Task: estimate the DFT-r2SCAN result for L12 Pt$_3$Cd (cell parameters taken from Pt$_3$In).
Answer: wavenumber of the lowest-lying optical phonon at the Brillouin zone centre (negative if imaginary) 108.8 cm-1

Task: estimate the N12 result for GaNbO$_4$ in F-43m (uniaxially strained by -0.75% along [110]).
Answer: energy difference ΔE with respect to the unstrained lattice 0.254 meV/atom and axial stress under uniaxial loading (tensile positive) -0.377 GPa

Q: What does DFT-r2SCAN give for MgZnSe2 in P3m1 (-3% uniaxial strain along [0001])?
A: The theoretical smallest valence-to-conduction band gap at the same k-point is 2.132 eV.

Q: What does DFT-HSE06 give for MgGeP2O8 in C2/m?
A: The theoretical band gap is 5.64 eV.

Q: What does PET-OMat-S (machine-learned potential) give for NbNi$_2$In in Fm-3m?
A: The bulk modulus is 169 GPa.

Q: What does DFT-r2SCAN give for Mg$_4$PdSn in I422?
A: The formation energy is -0.28 eV/atom.

Task: estimate the DFT-PBEsol result for CdMn$_2$ZrO$_6$ in R3.
Answer: volume 11.1 Å3/atom

Task: estimate the rVV10 result for MoTeS$_4$ in P2/m.
Answer: theoretical band gap 0.00 eV

Q: What does DFT-HSE06 give for Al4NP3 in Amm2?
A: The theoretical band gap is 0.47 eV.

Task: estimate the revTPSS result for Al$_6$P$_3$AsSb$_2$ in P3m1.
Answer: hole effective mass (harmonic mean over directions) 0.299 m₀

Task: estimate the sX-LDA result for Au$_2$Si in Cmcm.
Answer: theoretical band gap 0.00 eV

Task: estimate the DFT-PBEsol result for SrGeF$_6$ in Fm-3m.
Answer: Poisson's ratio (Voigt–Reuss–Hill average) 0.330

Task: estimate the DFT-PBEsol result for ordered Hf$_{0.5}$Ti$_{0.5}$Al$_3$ in P-6m2.
Answer: room-temperature resistivity 24.1 μΩ cm

Task: estimate the PET-OMat-S (machine-learned potential) result for Ta$_2$VCo$_2$Ni in C2/m.
Answer: shear modulus (VRH average) 99.36 GPa, Young's modulus (Voigt–Reuss–Hill average) 258.1 GPa, Poisson's ratio (Voigt–Reuss–Hill average) 0.299, longitudinal sound velocity v$_l$ (polycrystalline) 5.313 km s⁻¹, speed of sound (shear waves, polycrystal) 2.845 km s⁻¹ and θ$_D$ from elastic constants 399.4 K

Q: What does DFT-HSE06 give for ordered Cs$_{0.5}$Na$_{0.5}$Br in R-3m (under 3 GPa pressure)?
A: The theoretical band gap is 5.39 eV.

Task: estimate the DFT-r2SCAN result for ordered Sn$_{0.5}$Ge$_{0.5}$ in Pmma (under 6 GPa pressure).
Answer: electronic DOS in a window of about ±0.2 eV centered on the Fermi energy 0.041 states/eV per atom

Task: estimate the DFT-PBEsol result for Na$_2$TaBiO$_6$ in R3 (under 4 GPa pressure) (remark: without LO-TO splitting).
Answer: ω$_{max}$(Γ) 829 cm-1

Task: estimate the DFT-PBEsol result for CsY2TlSe4 in P-6m2 (-0.5% uniaxial strain along [0001]).
Answer: static dielectric constant ε$_0$ 15.5

Q: What does vdW-DF3-opt2 give for GeSiC in Imm2 (uniaxially strained by +1.5% along [100])?
A: The electronic DOS in a window of about ±0.2 eV centered on the Fermi energy is 0.051 states/eV per atom, the energy difference ΔE with respect to the unstrained lattice is 2.168 meV/atom and the axial stress under uniaxial loading (tensile positive) is 3.430 GPa.

Task: estimate the DFT-PBEsol result for MgYCuGa in F-43m.
Answer: volume 18.6 Å3/atom

Q: What does r2SCAN+D3(BJ) give for Ti$_2$TaS$_5$Se in P3m1 (under 1.5 GPa pressure)?
A: The volume is 18.9 Å3/atom.

Experiment gives BaYAgSe3 (Cmcm) a volume of 26.36 Å³/atom (diffraction).
Q: What does DFT-r2SCAN give for BaYAgSe$_3$ in Cmcm?
A: The volume is 27.2 Å3/atom.

Q: What does MACE-MPA-0 (machine-learned potential) give for WRu$_5$N$_3$ in P3m1?
A: The wavenumber of the lowest-lying optical phonon at the Brillouin zone centre (negative if imaginary) is -119.9 cm-1.

Q: What does GW (G0W0@PBEsol) give for Cs2Bi2O5 in P1 (-2.25% uniaxial strain along [100])?
A: The theoretical band gap is 2.76 eV.

Q: What does HSE12s give for V$_{10}$CrMo in C2/m (remark: doubtful: it relaxed to a cell whose proportions differ from the given one's by over 8%)?
A: The electronic DOS in a window of about ±0.4 eV centered on the Fermi energy is 0.826 states/eV per atom.

Task: estimate the DFT-PBEsol result for VNb$_2$ in I4/mmm.
Answer: volume 16.0 Å3/atom

Task: estimate the DFT-r2SCAN result for AuInAt4 in I-4.
Answer: conduction-band effective mass 0.20 m₀

Q: What does DFT-HSE06 give for ZnHgSnGeP4 in I-4?
A: The formation energy is -0.15 eV/atom.

Q: What does DFT-r2SCAN give for GaB$_2$P$_2$Sb in P3m1?
A: The hole effective mass (harmonic mean over directions) is 0.230 m₀.

Task: estimate the DFT-PBEsol result for Ag$_2$CdSnS$_4$ in Pm (uniaxially strained by +1.5% along [100]).
Answer: energy difference ΔE with respect to the unstrained lattice 0.985 meV/atom and axial stress under uniaxial loading (tensile positive) 0.891 GPa

Task: estimate the DFT (LDA) result for ordered In$_{0.5}$Ga$_{0.25}$Al$_{0.25}$P in Cm (under biaxial strain of -3.6% in the (100) plane).
Answer: energy difference ΔE with respect to the unstrained lattice 32.50 meV/atom and mean in-plane stress σ$_∥$ (positive = tensile) -6.641 GPa

Task: estimate the DFT (LDA) result for ScCu$_2$ in P6/mmm (cell parameters taken from ScZn$_2$).
Answer: electronic DOS in a window of about ±0.2 eV centered on the Fermi energy 0.739 states/eV per atom and mean Fermi velocity ⟨v$_F$⟩ 4.430 10⁵ m/s